| compound | space group | observed | method | result |
|---|---|---|---|---|
| CuHS | P-3m1 | - | HSE06 | calculated minimum vertical gap between the valence and conduction bands 1.49 eV |
| Cs2LiBiF6 | Fm-3m, no. 225 | - | HSE06 | calculated minimum vertical gap between the valence and conduction bands 6.82 eV; ρ_calc 5.45 g/cm³; energy relative to the most stable decomposition products 45 meV/atom |
| antiperovskite Ca3PbO | Pm-3m | - | HSE06 | calculated minimum vertical gap between the valence and conduction bands 0.42 eV; ρ_calc 5.00 g/cm³; energy relative to the most stable decomposition products -36 meV/atom |
| Tc3O8F5 | P-1, no. 2 | - | HSE06 | calculated minimum vertical gap between the valence and conduction bands 3.54 eV |
| hexagonal CsCdBr3 | - | optical gap = 4.1 eV (experimental value quoted from earlier work) | HSE06 | calculated minimum vertical gap between the valence and conduction bands 4.12 eV |
| LiCa4B3N6 | Im-3m, no. 229 | - | r2SCAN | calculated minimum vertical gap between the valence and conduction bands 3.54 eV |
| PbClF | F-43m, no. 216 | PbClF (P4/nmm): optical gap = 4.59 eV (single crystal, transmission edge) | HSE06 | calculated minimum vertical gap between the valence and conduction bands 5.23 eV |
| In4Se3S | R3m | - | HSE06 | calculated minimum vertical gap between the valence and conduction bands 1.28 eV |